When MgZnO2 (space group Pmc21) is calculated with MACE-MPA-0 (machine-learned potential), the V/N is 12 Å³/atom.

When neutral antisite nickel on the arsenic sublattice (NiAs) in As$_2$Ni$_2$Sr (space group I4/mmm) (+3% biaxial epitaxial strain on (001) (ordered-phase indexing), 25-atom simulation cell, elemental phases as reference) is calculated with PBE, the formation energy E$_f$ is 1.7 eV.

We ran SevenNet-l3i5+D3(BJ) (machine-learned potential) on Ba$_2$O$_6$ScTa (space group Amm2) and found that its G$_{Hill}$ is 77.14 GPa and its isotropic Young's modulus in the Voigt–Reuss–Hill (VRH) scheme is 192.5 GPa.

When AsGa$_5$InP$_5$ (space group P3m1) is calculated with HSE06, the theoretical max. energy gap near E$_F$ is 1.602 eV and the theoretical HOMO-LUMO gap is 1.602 eV.

We ran PET-OMat-S (machine-learned potential) on a neutral antimony vacancy defect (VSb) (site 4 of 4) in AlGa$_3$Sb$_4$ (space group R3m) (32-atom supercell, referenced to the pure elements) and found that its formation energy E$_f$ is 2.8 eV.

We ran LDA on a (10$\bar{1}$0)-oriented surface of C$_2$TaZr (space group R$\bar{3}$m) (5.6 Å slab) and found that its N(E) within ~0.2 eV of E$_F$ is 0.560 states/eV per atom.

We ran PET-OMat-S+D3(BJ) (machine-learned potential) on InGaSeTe (space group Cm) and found that its G$_{Hill}$ is 12.67 GPa, its isotropic Young's modulus in the Voigt–Reuss–Hill (VRH) scheme is 32.62 GPa and its Voigt-Reuss-Hill Poisson ratio ν$_{VRH}$ is 0.287.

When TlVO3 (space group R-3) is calculated with PBEsol, the maximum phonon frequency at Γ (simulation cell) is 907.4 cm⁻¹.

When a neutral palladium vacancy defect (VPd) in CoO$_2$Pd delafossite (28-atom supercell) is calculated with PBEsol (remark: doubtful), the N(E) within ~0.4 eV of E$_F$ is 0.446 states/eV per atom.

When HfZrMn4 (space group P63mc) is calculated with PBEsol, the N(E) within ~0.4 eV of E$_F$ is 1.253 states/eV per atom, the near-E$_F$ spin polarization is 12.89 %, the max. atomic spin moment m$_s$ is 0.780 Bohr magnetons and the ΔE$_{mix}$ vs. P63/mmc ZrMn$_2$ and P63/mmc HfMn$_2$ is 0.636 meV atom⁻¹.

We ran PBE on a (100) thin film of CoFe (thickness ≈ 8 Å, Pt substituted for the outermost Fe) and found that its work function is 4.9 eV.

We ran PBE on the (010) surface of MoPAs (space group Cmc21) (5.8 Å film) and found that its avg. NN distance r$_{NN}$ is 2.425 angstrom, its slab thickness between the outermost nuclei is 4.817 angstrom and its shortest nearest-neighbor distance is 2.407 angstrom.

We ran PBE+D3(BJ) on a 2D sheet of HfS$_4$Ti (space group P2/m) (thickness 1 layer) and found that its E$_{form}$ is -1.4 eV/atom.

We ran r2SCAN on B2 MgY (space group Pm$\bar{3}$m) (remark: doubtful: it includes the strain energy of another functional's geometry) and found that its E$_{form}$ is -0.1 eV/atom. Measurements on MgY (Pm-3m) find a formation enthalpy of -25.2 kJ/mol (powder).

When trigonal Ga4Te2SeS (space group P3m1) is calculated with r2SCAN+rVV10, the theoretical bandgap energy is 0.8 eV.

When a (10$\bar{1}$0)-oriented surface of C$_2$CrMo (space group P$\bar{3}$m1) (4.9 Å slab) is calculated with rev-vdW-DF2 (remark: doubtful: it includes the strain energy of another functional's geometry), the surface energy γ is 2.7 J/m².

We ran LDA on neutral antisite arsenic on the phosphorus sublattice (AsP) in AlAsGaP (space group Pmm2) (32-atom supercell, referenced to the pure elements) (remark: doubtful: it includes the strain energy of another functional's geometry) and found that its formation energy E$_f$ is 0.2 eV.

When AgAu$_2$Sn (space group P$\bar{6}$m2) is calculated with LDA, the N(E) within ~0.2 eV of E$_F$ is 0.444 states/eV per atom, the average Fermi velocity is 8.550 10⁵ m/s, the stiffness matrix element C11 is 99.59 GPa, the stiffness matrix element C12 is 112.0 GPa, the stiffness matrix element C13 is 104.4 GPa and the stiffness matrix element C33 is 145.2 GPa.

When C$_2$TaTi (space group P4/mmm) is calculated with PET-OMAD-S (machine-learned potential), the E$_{form}$ is -0.9 eV/atom.

We ran LDA on a (001)-oriented surface of wolframite nickel tungsten oxide (4.9 Å slab) (remark: doubtful) and found that its max. atomic spin moment m$_s$ is 1.479 Bohr magnetons.

When a (110)-oriented surface of AlGaMn$_2$ (space group Pmmm) (10.9 Å slab) is calculated with r2SCAN (remark: doubtful), the electronic DOS g(E$_F$) is 0.615 states/eV per atom and the near-E$_F$ spin polarization is -26.95 %.

When the (110) surface of AlSb (space group F-43m) (17.6 Å film) is calculated with HSE06@PBE, the ionization energy is 5.1 eV. As measured, it has an ionisation energy of 5.22 eV (single crystal, (110) face, 2e+17 carriers per cm³, 300 K, p-type, photoemission threshold).

We ran PBEsol on a neutral selenium vacancy defect (VSe) in a sheet of GeSSe (36-atom supercell) (remark: doubtful) and found that its work function is 5.1 eV.

We ran PBE on Ge$_3$Mo$_8$Si$_3$V$_2$ (space group C2) and found that its N(E) within ~0.4 eV of E$_F$ is 0.668 states/eV per atom.